Q: What does r2SCAN+U+rVV10 give for Tc2NiO8 (P-3m1)?
A: The average volume per atom is 14.9 Å³ per atom.

Task: estimate the r2SCAN result for ZnZrLa2 (P4mm).
Answer: zirconium electric field gradient (Vzz) 7.86 ×10²¹ V/m², asymmetry parameter η of the Zr EFG tensor 0.00, Zr quadrupolar coupling constant CQ (absolute value) 33.5 MHz, position of the highest-frequency peak in the zirconium NQR spectrum 10.0 MHz, zinc electric field gradient (Vzz) -0.96 ×10²¹ V/m² and asymmetry parameter η of the Zn EFG tensor 0.00

Q: What does r2SCAN+rVV10 shifted to the HSE06 gap give for SnRbBrCl2 (P2_1/m)?
A: The long-wavelength index of refraction is 1.94, the optical permittivity ε_opt is 3.75, the refractive index n (λ = 589 nm) is 2.03, the static electronic birefringence is 0.265, the optical birefringence at 589 nm is 0.369 and the V-number is 12.

Q: What does r2SCAN give for CaRhAl5 (P4/mmm)?
A: The calculated bandgap is 0.00 eV.

Experimentally, C8H7N3O3 (Cc) has a volume of 10.13 Å³/atom (120 K, diffraction).
Task: estimate the r2SCAN+rVV10 result for C8H7N3O3 (Cc).
Answer: average volume per atom 9.7 Å³ per atom

Q: What does r2SCAN give for Zn6YBa2 (P6/mmm)?
A: The barium electric field gradient (Vzz) is 4.88 ×10²¹ V/m², the asymmetry parameter η of the Ba EFG tensor is 0.00, the Ba quadrupolar coupling constant CQ (absolute value) is 27.8 MHz, the position of the highest-frequency peak in the barium NQR spectrum is 13.9 MHz, the yttrium electric field gradient (Vzz) is -4.25 ×10²¹ V/m² and the asymmetry parameter η of the Y EFG tensor is 0.00.

Task: estimate the r2SCAN result for Al3NiSr (Pnma).
Answer: stiffness coefficient c44 65.1 GPa, stiffness coefficient c55 37.5 GPa and stiffness coefficient c66 46.9 GPa

Q: What does r2SCAN give for Ba2PdSn3 (Fmmm)?
A: The rigidity modulus is 22.5 GPa, the elastic modulus (E) is 57.5 GPa, the lateral contraction ratio ν is 0.28, the ρ_calc is 6.15 g/cm3, the bulk modulus under hydrostatic loading is 40.0 GPa and the universal anisotropy index A^U is 0.39.

Task: estimate the r2SCAN+rVV10 result for IrBi7Br12 (R-3m).
Answer: average QTAIM charge of Bi 1.09 e, average QTAIM charge of Ir -1.26 e and average QTAIM charge of Br -0.53 e

Task: estimate the GW (G₀W₀@r2SCAN) result for CsSmO2 (P63/mmc) (remark: 4f levels left out).
Answer: calculated direct band gap 5.04 eV, quasiparticle residue at the top of the valence band 0.76 and Z factor at the conduction band edge 0.85

Q: What does r2SCAN give for AlAuEr (Pnma)?
A: The ρλ product along the least favorable axis is 28.8 ×10⁻¹⁶ Ω m².

Task: estimate the r2SCAN result for Zn2Sm (Imma).
Answer: stiffness coefficient c11 142 GPa, stiffness coefficient c12 36.7 GPa, stiffness coefficient c13 50.5 GPa, stiffness coefficient c22 103 GPa, stiffness coefficient c23 43.4 GPa and stiffness coefficient c33 78.6 GPa

Q: What does r2SCAN give for MoPt2Si3 (Pmc21)?
A: The molybdenum 4d density of states at the Fermi energy per eV per molybdenum atom is 0.40, the platinum 5d density of states at the Fermi energy per eV per platinum atom is 0.11 and the silicon 3p density of states at the Fermi energy per eV per silicon atom is 0.11.

Q: What does r2SCAN shifted to the HSE06 gap give for CsHPO3F (P-1)?
A: The direct-transition absorption onset at α = 1 × 10⁴ cm⁻¹ is 7.95 eV, the calculated absorption onset relative to the band gap is 0.79 eV, the direct-transition absorption onset at α = 10 × 10⁴ cm⁻¹ is 9.24 eV, the α at 589 nm (direct transitions only) is 0.00 per μm and the photovoltaic efficiency limit of a 0.5 μm film from direct optical transitions is 0.0 %.

Q: What does r2SCAN+rVV10 give for Sn6AsTe3S2 (C2/m)?
A: The spectral reflectance R(λ) at 450 nm is 67 %, the spectral reflectance R(λ) at 550 nm is 69 %, the spectral reflectance R(λ) at 633 nm is 69 % and the spectral reflectance R(λ) at 650 nm is 69 %.

Task: estimate the r2SCAN result for Mg3PbLi2O6 (C2/m).
Answer: Pugh's ratio B/G 1.40, longitudinal sound velocity vL 6.81 km/s, transverse elastic wave velocity vt 4.12 km/s, mean sound speed 4.55 km/s, Debye temperature (ΘD) 630 K and κL,min 1.8 W m⁻¹ K⁻¹